{"formula": "AlGaO3", "sg": "R3c", "case": "-1% biaxial strain in the (11-20) plane", "xc": "HSE06@PBE", "calculated min. direct gap [eV]": 5.881, "measured": "AlGaO3 (alloy, R-3c): band gap = 6.45 eV (film, XPS energy-loss onset)"}
{"formula": "TiGeSi2O8", "sg": "Immm", "xc": "LDA", "calculated min. direct gap [eV]": 1.477}
{"formula": "Ba2HfZrO6", "sg": "P4/mmm", "xc": "HSE06", "calculated min. direct gap [eV]": 5.059}
{"formula": "ScSbSeTe₂", "case": "sheet, in-plane εxx = εyy = +2.4%", "xc": "HSE06", "calculated min. direct gap [eV]": 1.365}
{"formula": "ordered In₀.₁₂₅Ga₀.₇₅Al₀.₁₂₅N", "sg": "No. 8", "case": "-1.5% strain applied along the [100] axis", "xc": "HSE06@PBE", "calculated min. direct gap [eV]": 2.851}
{"formula": "A-type Y2O3", "sg": "P-3m1", "xc": "GW (G0W0@PBE)", "calculated min. direct gap [eV]": 6.079, "measured": "Y2O3 (Ia-3): band gap = 5.7 eV"}
{"formula": "AsPSeTe2", "sg": "R3m", "xc": "PBE+D3(BJ)", "calculated min. direct gap [eV]": 0.285}
{"formula": "CuK₅Sb₂", "sg": "No. 166", "case": "(0001) biaxial strain, ε∥ = +2.4%, ε⊥ = 0", "xc": "vdW-DF-cx", "calculated min. direct gap [eV]": 0.969}
{"formula": "BiTiBaNaO₆", "sg": "No. 216", "case": "at p = 12 GPa", "xc": "PBE", "calculated min. direct gap [eV]": 1.300}
{"formula": "alpha-quartz SiO2", "sg": "P3221", "xc": "PBE+D2", "calculated min. direct gap [eV]": 6.001, "measured": "SiO2 (P42/mnm): optical gap = 8.75 eV (single crystal, 290 K, optical absorption threshold)"}
{"formula": "ordered Mg₀.₅Zn₀.₂₅Cd₀.₂₅O", "sg": "No. 115", "case": "+2% strain applied along the [110] axis", "xc": "HSE06@PBE", "calculated min. direct gap [eV]": 2.940}
{"formula": "W3MoS7Te", "case": "sheet, -2.4% biaxial strain in its plane", "xc": "PBE", "calculated min. direct gap [eV]": 1.680}
{"formula": "InI", "sg": "Cmcm", "xc": "PBE", "calculated min. direct gap [eV]": 1.304}
{"formula": "IGZO (InGaZnO₄)", "sg": "No. 74", "case": "form 1 of Imma as input structure", "xc": "mBJ", "calculated min. direct gap [eV]": 3.721, "measured": "InGaZnO4 (R-3m): band gap = 3.27 eV (powder, optical gap)"}
{"formula": "MgTe", "sg": "Fm-3m", "case": "+1.5% biaxial strain in the (001) plane, other dimensions held", "xc": "GW (G0W0@PBE)", "calculated min. direct gap [eV]": 2.988, "measured": "unstrained MgTe (F-43m): band gap = 3.6 eV"}
{"formula": "ZnTe", "sg": "F-43m", "case": "-0.5% biaxial strain in the (001) plane", "xc": "GW (G0W0@PBE)", "calculated min. direct gap [eV]": 1.965, "measured": "unstrained ZnTe (zinc blende, F-43m): band gap = 2.25 eV"}
{"formula": "ordered Mg₀.₂₅Cd₀.₂₅Zn₀.₅O", "sg": "No. 156", "xc": "revPBE", "calculated min. direct gap [eV]": 0.687}
{"formula": "BiNiSc", "sg": "No. 216", "case": "cell parameters taken from ScNiSb", "xc": "r²SCAN", "calculated min. direct gap [eV]": 1.265}
{"formula": "KH₃F₄", "sg": "No. 167", "case": "+4.5% strain applied along the [11̄00] axis", "xc": "HSE06@PBE", "calculated min. direct gap [eV]": 9.566}
{"formula": "AlGaInAs₃", "sg": "No. 44", "xc": "r²SCAN+D3(BJ)", "calculated min. direct gap [eV]": 0.986}
{"formula": "SnSi4C5", "sg": "Imm2", "case": "+0.5% biaxial strain in the (001) plane", "xc": "GFN1-xTB (tight binding)", "calculated min. direct gap [eV]": 1.857}
{"formula": "h-tungstic oxide", "sg": "No. 191", "case": "+3% strain applied along the [11̄00] axis", "xc": "HSE06@PBE", "calculated min. direct gap [eV]": 2.770, "measured": "unstrained WO3 (P21/c): smallest direct gap = 3.5 eV (direct optical gap, photoelectrochemical)"}
{"formula": "HgLi₂GeO₄", "sg": "No. 20", "xc": "HSE06@PBE", "calculated min. direct gap [eV]": 3.018}
{"formula": "ZnBaOSe", "sg": "No. 6", "case": "(001) biaxial strain, ε∥ = +3%, ε⊥ = 0", "xc": "HSE03", "calculated min. direct gap [eV]": 1.871}